{"compound": "Mg₂ZnTe₃", "space_group": "Cmc2₁, orthorhombic", "method": "HSE06", "volume [Å³ per atom]": 32.1}
{"compound": "strontium nitride (Sr₃N₂)", "space_group": "Ia-3, cubic", "system": "(111)-oriented surface", "method": "r²SCAN+rVV10", "surface energy [J/m²]": 0.68}
{"compound": "La₃O₃Se", "space_group": "R-3, rhombohedral", "method": "r²SCAN", "static dielectric constant": 19.6}
{"compound": "Ca2TaMoO6", "space_group": "P21/m", "method": "HSE06, on the structure from r²SCAN+U, of the electrons alone, at long wavelengths", "birefringence": 0.066, "refractive index": 2.235}
{"compound": "Rb₄CdBr₆", "space_group": "R-3c, rhombohedral", "method": "r²SCAN", "volume [Å³ per atom]": 36.9, "experiment": "volume 36.26 Å³/atom (diffraction)"}
{"compound": "FeAsTe", "space_group": "P2₁/c, monoclinic", "method": "derived from AMSET without the carriers' screening of phonons (r²SCAN's bands fitted to HSE06's, with spin-orbit coupling), and from the phonons' Boltzmann equation (r²SCAN+rVV10)", "peak figure of merit with electrons at 600 K for the lattice scaled from 300 K": 0.425}
{"compound": "Mg6FeO8", "space_group": "Fm-3m", "method": "r²SCAN", "shear modulus [GPa]": 104, "Young's modulus [GPa]": 253}
{"compound": "ErCd₄ (001) surface", "space_group": "Imma, orthorhombic", "method": "r²SCAN", "surface energy [J/m²]": 0.80}